Simulation summary

Task: estimate the LDA result for BaSrCaFeSe$_{6}$ in F$\bar{4}$3m.
Answer: calculated band gap E$_{g}$ 0.00 eV

Q: What does LDA+SOC give for ZrRuZn$_{2}$ in P4/mmm?
A: The calculated band gap E$_{g}$ is 0.00 eV.

Experiment gives unstrained GaAs0.5Sb0.5 (alloy, F-43m) a band gap of 0.81 eV.
Task: estimate the r2SCAN+D3(BJ) result for ordered GaAs$_{0.5}$Sb$_{0.5}$ in P3m1 (uniaxial strain ε = +2.4% along [11$\bar{2}$0]).
Answer: calculated band gap E$_{g}$ 0.00 eV

Task: estimate the optB88-vdW result for ordered Zr$_{1.5}$Hf$_{0.5}$Cu in P4/mmm.
Answer: calculated band gap E$_{g}$ 0.00 eV

Q: What does HSE give for NbMoSi$_{2}$ in P3m1?
A: The calculated band gap E$_{g}$ is 0.00 eV.

Task: estimate the LDA (VWN) result for YPt2In in Fm-3m (on the lattice of ScPt2In).
Answer: calculated band gap E$_{g}$ 0.00 eV

Q: What does HSE give for Nb2InB2 in Cmmm?
A: The calculated band gap E$_{g}$ is 0.00 eV.

When In0.6Al0.4P (alloy, P63mc) is measured, the band gap is 2.23 eV (nanostructure, 300 K, photoluminescence).
Q: What does sX-LDA give for ordered In$_{0.6}$Al$_{0.4}$P in Imm2?
A: The calculated band gap E$_{g}$ is 1.74 eV.

Q: What does HSE give for TiTaMoAl in Pmmm?
A: The calculated band gap E$_{g}$ is 0.00 eV.

Q: What does r²SCAN give for Lu$_{2}$In$_{2}$GaN$_{5}$ in R$\bar{3}$m?
A: The calculated band gap E$_{g}$ is 1.59 eV.

Q: What does r²SCAN give for ordered MgS$_{0.25}$Te$_{0.75}$ in P3m1?
A: The calculated band gap E$_{g}$ is 2.49 eV.

Q: What does AK13 give for FrAu$_{3}$SeS in Cm?
A: The calculated band gap E$_{g}$ is 3.01 eV.

Measurements on unstrained InSe (γ, R3m) find a band gap of 1.26 eV (single crystal, 300 K, direct).
Q: What does LDA give for gamma-InSe in R3m (+1.5% shear strain between [1-100] and [0001])?
A: The calculated band gap E$_{g}$ is 0.23 eV.

Q: What does r²SCAN give for GaAl$_{2}$P$_{3}$ in Imm2?
A: The calculated band gap E$_{g}$ is 1.91 eV.

Q: What does DSH give for Zn$_{2}$ScAl$_{3}$O$_{8}$ in R$\bar{3}$m?
A: The calculated band gap E$_{g}$ is 7.03 eV.

Task: estimate the r²SCAN result for Mg2ZnCd3Se3Te3 in Cm.
Answer: calculated band gap E$_{g}$ 1.18 eV

Task: estimate the LDA result for CrB4 in Immm (+1.6% biaxial strain in the (001) plane).
Answer: calculated band gap E$_{g}$ 0.00 eV

Task: estimate the HSE result for AuCu in C2/m.
Answer: calculated band gap E$_{g}$ 0.00 eV

Q: What does GGA-PBEsol give for Mg2SnGeAs4 in I-4?
A: The calculated band gap E$_{g}$ is 0.59 eV.

Task: estimate the HSE result for Sn$_{3}$NO$_{4}$F$_{3}$ in R3 (remark: doubtful: two programs disagree under PBEsol).
Answer: calculated band gap E$_{g}$ 3.02 eV

Task: estimate the HSE result for InAl3N4 in P3m1 (+2.4% biaxial strain in the (0001) plane, other dimensions held).
Answer: calculated band gap E$_{g}$ 2.59 eV

Measurements on unstrained LaNi2P2 (I4/mmm) find a band gap of 0 eV (a metal, no gap).
Task: estimate the PBEsol+DMFT result for LaNi$_{2}$P$_{2}$ in I4/mmm (+1% biaxial strain parallel to (001)).
Answer: calculated band gap E$_{g}$ 0.00 eV

Q: What does DD-RSH-CAM give for MgCdZn$_{2}$Te$_{4}$ in I$\bar{4}$2m?
A: The calculated band gap E$_{g}$ is 2.46 eV.

Q: What does GAM give for ordered Hf$_{0.75}$Zr$_{0.25}$O$_{2}$ in C2/m?
A: The calculated band gap E$_{g}$ is 3.66 eV.

Q: What does HSE give for L11 PtPd in R-3m?
A: The calculated band gap E$_{g}$ is 0.00 eV.

Q: What does HSEsol give for AlP$_{3}$ in R$\bar{3}$m?
A: The calculated band gap E$_{g}$ is 0.00 eV.

Task: estimate the HISS result for Hf$_{3}$InN in Pm$\bar{3}$m (lattice parameters set to Ti$_{3}$InN values).
Answer: calculated band gap E$_{g}$ 0.00 eV

Task: estimate the r²SCAN result for BaMgAl$_{2}$Si in Imm2.
Answer: calculated band gap E$_{g}$ 0.00 eV

As measured, Ga2O3 (R-3c) has a band gap of 5.1 eV (α, corundum).
Task: estimate the HSE result for alpha-Ga2O3 in R-3c.
Answer: calculated band gap E$_{g}$ 4.64 eV

Task: estimate the HISS result for SrSiAsP in I2$_{1}$2$_{1}$2$_{1}$.
Answer: calculated band gap E$_{g}$ 2.05 eV

Task: estimate the DD-PBE0 result for Ba$_{4}$PCl$_{5}$ in Immm.
Answer: calculated band gap E$_{g}$ 3.32 eV

Q: What does rev-vdW-DF2+U give for ZnCd$_{4}$SSe$_{4}$ in Imm2 (+3% [100]/[010] shear strain)?
A: The calculated band gap E$_{g}$ is 0.52 eV.